Computed values

Q: What does DFT (LDA) give for ScAl7N8 (Cm) (+4.5% shear strain between [100] and [001])?
A: The directional harmonic mean hole mass ⟨1/m_h*⟩⁻¹ is 0.814 m_0.

Task: estimate the DFT-PBEsol result for OsLiO3 (No. 167) (+3% biaxial strain parallel to (0001), zero out-of-plane strain).
Answer: electronic density of states near the Fermi level (within about 0.2 eV) 0.579 states/eV per atom, strain energy 22.71 meV atom⁻¹ and mean in-plane stress σ_∥ (positive = tensile) 11.62 GPa

Q: What does WC give for Ni3Co (No. 139) (uniaxial strain ∥ [001]: +3%, transverse dimensions constant)?
A: The electronic density of states near the Fermi level (within about 0.2 eV) is 1.305 states/eV per atom, the mean Fermi velocity ⟨v_F⟩ is 2.590 10⁵ m/s, the spin polarization near E_F is -74.96 % and the maximum spin magnetic moment on a single atom is 1.709 μB.
When unstrained Ni3Co (Fm-3m) is measured, the ordered moment is 1.9 μB (for Co, neutron diffraction).

Q: What does DFT-PBEsol give for EuH2 (No. 62) ((001)-plane biaxial strain: +0.75%)?
A: The maximum spin magnetic moment on a single atom is 6.581 μB, the strain energy is 0.275 meV atom⁻¹ and the mean in-plane stress σ_∥ (positive = tensile) is 0.718 GPa.

Task: estimate the revPBE result for Co6ZnGeC2 (P4/mmm) (remark: doubtful: it includes the strain energy of another functional's geometry).
Answer: E_form 0.06 eV atom⁻¹

Task: estimate the DFT-PBEsol result for Al2BN3 (No. 186) (at 4 GPa).
Answer: calculated E_g 4.25 eV

Q: What does DFT-PBE give for Hf2ZrNbO8 (Pmm2) (+1.2% biaxial strain in the (010) plane)?
A: The average volume per atom is 11.3 Å3/atom.

Q: What does MACE-MPA-0 (machine-learned potential) give for Ge2As2Te5 (P-3m1) (P-3m1 order with 0% unlike pairs) (remark: doubtful: it includes the strain energy of another functional's geometry)?
A: The E − E(P-3m1 order, 29% unlike pairs) is 18.56 meV atom⁻¹.

Q: What does MACE-MPA-0 (machine-learned potential) give for MnPtGe (P42/mmc)?
A: The softest optical mode frequency at q = 0 (negative if unstable) is 75.31 1/cm.

Q: What does DFT-r2SCAN give for MoTiBa2O6 (No. 225)?
A: The electronic density of states near the Fermi level (within about 0.2 eV) is 0.348 states/eV per atom.

Q: What does DFT-PBE give for SnZrSr2O6 (No. 87)?
A: The crystal density is 5.734 g/cc, the ⟨d_NN⟩ is 2.192 Å, the lattice parameter a is 5.784 Å, the cell length c is 8.330 Å and the average distance from the Sn site to its 6 nearest neighbors is 2.082 Å.

Task: estimate the DFT-HSE06 result for HfSn3O8 (No. 65) (using the Sn3GeO8 cell parameters).
Answer: calculated smallest valence-to-conduction band gap at the same k-point 3.984 eV

Task: estimate the PBE+D3(BJ) result for InGaSe2 (P-6m2).
Answer: average volume per atom 26.9 Å3/atom

Task: estimate the DFT-PBEsol result for InK2As (No. 194).
Answer: E_form -0.20 eV atom⁻¹

Task: estimate the DFT (LDA) result for Ag3V (No. 221).
Answer: electronic density of states near the Fermi level (within about 0.2 eV) 0.729 states/eV per atom, mean Fermi velocity ⟨v_F⟩ 3.304 10⁵ m/s, spin polarization near E_F 23.26 % and maximum spin magnetic moment on a single atom 2.388 μB

Task: estimate the PBE+D3(BJ) result for SnPbO2 (No. 99) (uniaxial strain ∥ [001]: +2%, transverse dimensions constant).
Answer: effective mass of electrons 0.28 m_0

Q: What does DFT (LDA) give for ordered Hf0.5Ti0.5O2 (No. 216)?
A: The average volume per atom is 26.3 Å3/atom.

Task: estimate the rSCAN result for WC-type CrC.
Answer: calculated E_g 0.00 eV

Task: estimate the DFT-PBE result for Al2CuRh (No. 123).
Answer: electronic density of states near the Fermi level (within about 0.2 eV) 0.308 states/eV per atom, mean Fermi velocity ⟨v_F⟩ 6.988 10⁵ m/s, polycrystalline shear modulus in the Voigt-Reuss-Hill approximation 63.23 GPa, Hill-averaged Young's modulus 166.2 GPa, C11 200.7 GPa and C12 120.3 GPa

Q: What does DFT (LDA) give for Al5CuCo (No. 8) ((010)-plane biaxial strain: +1%)?
A: The electronic density of states near the Fermi level (within about 0.2 eV) is 0.448 states/eV per atom.

Task: estimate the GLLB-SC result for ZrSiC2 (No. 186) ((0001)-plane biaxial strain: +3%).
Answer: calculated E_g 2.07 eV

Task: estimate the SCAN result for PbC3 (P-4m2).
Answer: electronic density of states near the Fermi level (within about 0.2 eV) 0.313 states/eV per atom and mean Fermi velocity ⟨v_F⟩ 7.440 10⁵ m/s

Task: estimate the DFT (LDA) result for CdZnSe2 (R3m) (+1% biaxial strain in the (0001) plane).
Answer: calculated E_g 0.49 eV
When unstrained CdZnSe2 (alloy, F-43m) is measured, the band gap is 2.1 eV (experimental value quoted from Adachi's 2009 compilation).

Q: What does DFT-PBEsol give for Mg3ZnS4 (Pm-3m) (at 6 GPa)?
A: The H − H(R-3m) is 0.26 meV atom⁻¹.